Computed values

Na2YScTe4 (P2/m)
functional: hybrid DFT (HSE06)
computed Eg: 1.63 eV

Y5Ti3N8 (R-3m), +1.6% uniaxial strain along [1-100]
functional: DFT (r2SCAN)
avg. transverse strain εT: -0.324 %

Nb8Fe (I4/mmm)
functional: DFT (PBEsol)
C33: 295.6 GPa
C44: 35.60 GPa
polycrystalline Poisson's ratio ν (Hill average): 0.379
longitudinal sound velocity vl (polycrystalline): 5.421 km/s
isotropic aggregate VS: 2.391 km/s
Debye characteristic temperature from elastic data: 314.9 K

CsBr3 (R-3m)
functional: hybrid DFT (HSE06)
CBM effective mass: 1.10 m_0

Ag2CdSnSTe3 (Cm), Cm order with 67% unlike pairs
functional: hybrid DFT (HSE06)
unit-cell edge length a: 8.786 Å
length of lattice vector b: 8.980 Å
c-axis lattice parameter: 7.708 Å
density: 5.679 g cm⁻³
average nearest-neighbor distance ⟨dNN⟩: 2.615 Å

TiV3Cr8 (P-4m2)
functional: DFT (PBEsol)
cell volume per atom: 12.3 A^3/atom

L12 PtNi3 (Pm-3m), +2% biaxial strain in the (111) plane
functional: WC
density of states within about 0.2 eV of the Fermi energy: 1.635 states/eV per atom
average vF: 2.483 10⁵ m/s
spin polarization near the Fermi level: -63.73 %
maximum local spin moment: 0.728 μB
spin-orbit-induced magnetic anisotropy energy (positive for an easy axis): 0.149 meV/atom
MAE per unit volume (positive for easy-axis anisotropy): 1.992 MJ/m³

Mo3Al3Co2 (Pmm2)
functional: DFT (r2SCAN)
net spin moment: 0.20 Bohr magnetons per atom

C6H16CoN10O8 (P-1), +1.2% biaxial strain in the (001) plane
functional: HSE06+D3
unit-cell edge length a: 6.133 Å
length of lattice vector b: 6.532 Å
c-axis lattice parameter: 9.395 Å
density: 1.932 g cm⁻³
average nearest-neighbor distance ⟨dNN⟩: 1.148 Å
d_min(O–first shell): 0.973 Å

Sc2PtAl4Si2 (I4/mmm)
functional: DFT (r2SCAN)
enthalpy of formation: -0.71 eV/atom

calcium titanate-type MgAl2O4, +3.6% biaxial strain in the (001) plane
functional: hybrid DFT (HSE06)
computed Eg: 6.28 eV

KAuH3 (I4/mmm)
functional: vdW-DF2
CBM effective mass: 0.32 m_0

SbSe (Imm2), -4.5% biaxial strain in the (010) plane, other dimensions held
functional: HSE06+D3(BJ)
computed Eg: 0.00 eV

PbCd4Se5 (Imm2), -1.5% uniaxial strain along [001]
functional: TM
harmonic average of the effective mass of holes over crystal directions: 2.685 m_0

MgMnCuPt (F-43m)
functional: LDA (VWN)
remark: not the ground state
net spin moment: 0.99 Bohr magnetons per atom

Fe2Mn (C2/m), -1.5% uniaxial strain along [010]
functional: hybrid DFT (HSE06)
net spin moment: 0.00 Bohr magnetons per atom

ordered Ba0.5Sr0.5RuO3 (Imm2), +0.75% uniaxial strain along [001]
functional: DFT (r2SCAN)
cell volume per atom: 12.6 A^3/atom

ordered Sn0.5Ge0.5O2 (I-4)
functional: DFT (r2SCAN)
cell volume per atom: 18.8 A^3/atom

ordered Ba0.5Sr0.5GaF5 (Imm2)
functional: hybrid DFT (HSE06)
computed Eg: 7.53 eV

C4HClN2S2 (P21/c)
functional: HSE06+D3(BJ)
cell volume per atom: 16.3 A^3/atom
experimental value: volume = 16.40 Å³/atom (100 K, diffraction)

ordered MgSn0.5Si0.5As2 (I-4), +2% biaxial strain in the (100) plane
functional: GLLB-SC
harmonic average of the effective mass of holes over crystal directions: 0.284 m_0

BaPt3Cu2 (P6/mmm)
functional: r2SCAN+SOC
density of states within about 0.2 eV of the Fermi energy: 0.480 states/eV per atom

ordered PbGe0.4Sn0.6 (Imm2), +2% biaxial strain in the (010) plane
functional: DFT (PBEsol)
cell volume per atom: 36.0 A^3/atom

InSn3 (I-42d)
functional: rVV10
remark: doubtful: it includes the strain energy of another functional's geometry
enthalpy of formation: 0.05 eV/atom

LiMg3Hf4Co6 (Pm)
functional: vdW-DF2
remark: doubtful: the average over energy may be far from the value at the Fermi level itself, and can even change the other way
density of states within about 0.4 eV of the Fermi energy: 0.839 states/eV per atom

BaCa3Rh6Cu2 (R3m)
functional: MACE-MPA-0 (machine-learned potential)
modulus of rigidity (Hill average): 37.64 GPa
Hill-averaged Young's modulus: 99.69 GPa
C11: 159.2 GPa
C12: 84.16 GPa
C13: 55.48 GPa
C33: 147.5 GPa

U2Ti (P6/mmm)
functional: hybrid DFT (HSE06)
density of states within about 0.2 eV of the Fermi energy: 0.871 states/eV per atom
average vF: 3.433 10⁵ m/s

Ca3SiO (Imma), -1.5% biaxial strain in the (010) plane
functional: GAM
strain energy per atom: 4.502 meV/atom
average in-plane stress (σxx + σyy)/2 (tensile > 0): -2.123 GPa

HfFe5 (F-43m), +2% biaxial strain in the (001) plane
functional: DFT (PBEsol)
strain energy per atom: 7.975 meV/atom
average in-plane stress (σxx + σyy)/2 (tensile > 0): 5.275 GPa

NiMoSb2 (P6_3/mmc)
functional: MACE-MPA-0 (machine-learned potential)
enthalpy of formation: -0.04 eV/atom

MgLa2O4 (Cmce), on the lattice of MgIn2O4
functional: hybrid DFT (HSE06)
computed Eg: 4.46 eV

BaYAlO4 (Imma), on the lattice of BaScAlO4
functional: DFT (PBEsol)
computed Eg: 2.20 eV